Simulation summary

* β-Zn2V2O7 in C2/m: GGA-PBEsol low-frequency dielectric constant 57; vs experiment: Zn2V2O7 (C2/c): static permittivity = 9.67 (polycrystal, microwave dielectric measurement)
* monoclinic ordered In$_{0.5}$Al$_{0.25}$Ga$_{0.25}$Se$_{0.75}$Te$_{0.25}$ in #6: AK13 average ε$_∞$ 6.174, long-wavelength index of refraction (isotropic average) 2.485
* monoclinic W$_5$Mo$_7$ in #10: vdW-DF3-opt2 density of states within about 0.4 eV of the Fermi energy 0.596 states/eV per atom
* Ba2AgZn4Al3 in P-4m2, Pb substituting for Ag, 1 in 4: r2SCAN+rVV10 energy of substitution -0.4 eV
* monoclinic Sb$_2$STe$_2$ in #10, 2D sheet, 3 ML: r2SCAN+D3(BJ) EA 4.7 eV
* monoclinic ordered Co$_3$Ga$_2$Sn$_{1.5}$Ge$_{0.5}$ in #5: r²SCAN density of states within about 0.4 eV of the Fermi energy 0.434 states/eV per atom, spin polarisation in the vicinity of the Fermi level -9.97 %, maximum atom-resolved spin moment 0.908 Bohr magnetons, mixing enthalpy with respect to Immm Co$_3$Ga$_2$Ge$_2$ and Immm Co$_3$Ga$_2$Sn$_2$ 3.911 meV atom⁻¹
* rhombohedral Ge$_9$C in #160, Si$_\text{Ge}$ (site 8 of 9), 1/36 substitution: GGA-PBEsol energy of substitution -0.3 eV
* tetragonal PrSF in #129: HSE06 net magnetic moment μ 0.7 μB per atom
* Sc2Ru3Sn in P-3m1, Ag substituting for Ru (next to 6 Sc and 2 Sn), 1 in 18: r²SCAN density of states within about 0.4 eV of the Fermi energy 0.608 states/eV per atom
* SrCaAg2As2 in P-3m1, neutral As interstitial, 24-atom cell: r²SCAN maximum host-atom displacement Δr$_{max}$ 1.158 angstrom
* tetragonal RuIr$_4$ (100) in #87, 12.1 Å thin film: r²SCAN calculated electronic band gap 0.0 eV
* CsCl-type ScZn (110), 14.0 Å thin film: r²SCAN mean nearest-neighbour (NN) spacing 2.869 angstrom, slab thickness between the outermost nuclei 11.84 angstrom, minimum nearest-neighbour distance 2.853 angstrom